Task: estimate the PBE+U result for NiCuAsO₄ (P2₁/c).
Answer: lattice constant a 5.065 Å, lattice constant b 10.38 Å, lattice constant c 8.511 Å and β of the conventional cell 121.9 °

Task: estimate the PBEsol result for NbMoPt2 (Pmm2).
Answer: energy of formation -0.53 eV/atom

Task: estimate the PBEsol result for TaNbN2 (Amm2) (Amm2 order with 42% unlike pairs).
Answer: density of states within about 0.4 eV of the Fermi level 0.094 states/eV per atom and energy relative to the Amm2 order with 58% unlike pairs 0.157 meV/atom

Q: What does PBE give for intermetallic Nb₇Co₆ (R-3m) ((0001) biaxial strain, ε = -0.75%)?
A: The lattice constant a is 4.935 Å, the lattice constant c is 26.23 Å, the density is 9.037 g/cm³, the mean distance to the nearest neighbour is 2.542 Å, the shortest distance from Co to its first shell of neighbours is 2.410 Å and the longest distance from Co to its first shell of neighbours is 2.995 Å.

Q: What does GW (G₀W₀@PBE) give for GaAl2As3 (P3m1)?
A: The calculated smallest direct gap is 1.454 eV.

Q: What does PBE give for vacancy-ordered double perovskite Rb2TeBr6 (Fm-3m) (remark: without LO-TO splitting)?
A: The top optical phonon is 190 cm-1.

Task: estimate the LDA result for an ultrathin sheet of AsSbSTe₂ (isotropic in-plane strain of +1.6%) (remark: doubtful).
Answer: electron affinity 5.30 eV

Q: What does MACE-MPA-0 (machine-learned potential) give for niobium phosphide (NbP) (Fm-3m)?
A: The bulk modulus is 138 GPa.
As measured, NbP (I41md) has a bulk modulus of 207 GPa (synchrotron XRD in a diamond anvil cell).